r2SCAN meta-GGA run on orthorhombic Mg₂Zn₃S₂Se₃ (space group Imm2), +2% biaxial strain in the (010) plane finished: computed direct band gap = 2.298 eV
HSE06 hybrid DFT run on rhombohedral Nb₂Ru₃Sn₂ (space group R3m), +2.25% shear strain between [1-100] and [11-20] finished: computed direct band gap = 1.319 eV, strain-induced change in total energy = 1.888 meV per atom, σ_shear = 2.370 GPa
HSE06 hybrid DFT run on monoclinic SnS₂ (space group P2₁/c) finished: computed direct band gap = 2.875 eV [measured: SnS2 (CdI2 type (C6), P-3m1): smallest direct gap 2.88 eV (direct transition, optical absorption)]
DFT (PBEsol) run on Li2BaAsP (space group I4mm) (remark: doubtful: the gap is so narrow that the bands may be crossed or inverted) finished: computed direct band gap = 0.310 eV
PBE0 run on orthorhombic C₂N₂Se₃ (space group Pnma), on the lattice of C2N2S3 finished: computed direct band gap = 3.563 eV
AM05 run on orthorhombic Ga₂AlAs₃ (space group Cmc2₁), -1.5% uniaxial strain along [100] finished: computed direct band gap = 0.834 eV
AM05 run on Rb2LiAsF6 (space group Fm-3m) finished: computed direct band gap = 4.865 eV
HSE06 hybrid DFT run on BN (space group Fmm2), +4.5% shear strain between [100] and [010] (remark: doubtful: the k-points may have missed a band edge, or a crossing of bands) finished: computed direct band gap = 5.876 eV [measured: BN (hexagonal (layered), P63/mmc): smallest direct gap 6.42 eV (film, 300 K, photocurrent excitation spectroscopy)]
HISS+SOC run on tetragonal CBr₄ (space group I-42m), at 2 GPa finished: computed direct band gap = 4.559 eV, hole effective mass mh* harmonically averaged over directions = 1.193 m0
PBE0 run on Cd3HgSe4 (space group Pm), -2.4% biaxial strain in the (100) plane finished: computed direct band gap = 1.719 eV
DFT (PBEsol) run on monoclinic Ca₂GeS₄ (space group P2₁/m), on the lattice of Sr2GeS4 finished: computed direct band gap = 2.047 eV
HSE06 hybrid DFT run on monoclinic Mg₄HgPbSe₄Te₂ (space group Cm), -3% biaxial strain in the (010) plane finished: computed direct band gap = 2.153 eV, strain-induced change in total energy = 6.670 meV per atom, mean in-plane stress σ∥ (positive = tensile) = -1.093 GPa